We ran r²SCAN on CuNb [No. 221] and found that its bulk modulus K is 179 GPa.
We ran r²SCAN on HfTa3V4 [No. 123] and found that its near-Fermi-level density of states (DOS, window half-width ≈ 0.2 eV) is 1.706 states/eV per atom.
When PtAgCuAl [No. 47] (sheared by +2.25% between the [010] and [100] axes) is calculated with WC, the near-Fermi-level density of states (DOS, window half-width ≈ 0.2 eV) is 0.377 states/eV per atom and the mean Fermi velocity ⟨v_F⟩ is 6.983 10⁵ m/s.
When BaMg2LaFe [No. 74] (C2/m ordering) is calculated with GGA-PBEsol, the near-Fermi-level density of states (DOS, window half-width ≈ 0.4 eV) is 0.778 states/eV per atom and the energy per atom referenced to the P4/mmm atomic arrangement is 36.05 meV per atom.
We ran PET-MAD-S 1.6 (machine-learned potential) on LiYTi2O6 [No. 146] (+1% uniaxial deformation along [11-20], cell otherwise fixed) and found that its energy relative to the unstrained structure is 0.907 meV per atom and its uniaxial stress (tension positive) is 2.575 GPa.
Experimentally, Ni2MnGa (Fm-3m) has a saturation moment per atom of 1 μB (bulk samples). When Ni2MnGa [Fm-3m] is calculated with GGA-PBEsol, the net magnetization is 1.00 μ_B/atom.
We ran HSE on ordered HgSn0.5Si0.5P2 [No. 82] and found that its calculated band gap is 1.24 eV.
We ran GGA-PBEsol on LiGeBiSe3 [No. 156] and found that its wavenumber of the lowest-lying optical phonon at the Brillouin zone centre (negative if imaginary) is 57.62 cm-1.
Measurements on Nb3Au2 (I4/mmm) find a volume of 17.34 Å³/atom (diffraction). We ran PET-OMAD-S (machine-learned potential) on Nb3Au2 [No. 139] and found that its average volume per atom is 17.2 A^3/atom.
We ran WC on RbAgSiCl6 [No. 149] (at a pressure of 4 GPa) and found that its strong-absorption onset (α = 10 μm⁻¹) is 4.943 eV, its power reflection coefficient at 589 nm is 10.51 %, its index of refraction at 589 nm is 1.959, its k at 589 nm is 0.000, its index of refraction at 193 nm is 2.227 and its k at 193 nm is 0.304.
When In2Te3 [No. 36] (-0.5% isotropic strain within the (001) plane) is calculated with PET-MAD-S 1.6+D3(BJ) (machine-learned potential), the energy relative to the unstrained structure is 0.276 meV per atom and the mean biaxial stress (tension positive) is -0.275 GPa.
We ran PBEsol+DMFT on hexagonal MoP (-1% isotropic strain within the (11-20) plane) and found that its maximum PM-phase persistent d-shell moment is 0.061 μ_B, its max. instantaneous d moment is 1.712 μ_B and its quasiparticle mass renormalisation is 1.089.
We ran r²SCAN on Ta3Pb [No. 121] (-1.5% isotropic strain within the (110) plane) and found that its near-Fermi-level density of states (DOS, window half-width ≈ 0.4 eV) is 0.534 states/eV per atom, its energy relative to the unstrained structure is 8.382 meV per atom and its mean biaxial stress (tension positive) is -4.556 GPa.
When HfZrFe4 [P-3m1] is calculated with MACE-MPA-0 (machine-learned potential), the average volume per atom is 14.5 A^3/atom.
When Pb2MgWO6 [No. 14] is calculated with HSE, the optical transition energy (median) is 6.829 eV.
When Sc4IrAg2Zn [R-3m] (at 4 GPa) is calculated with GGA-PBEsol, the average volume per atom is 17.6 A^3/atom.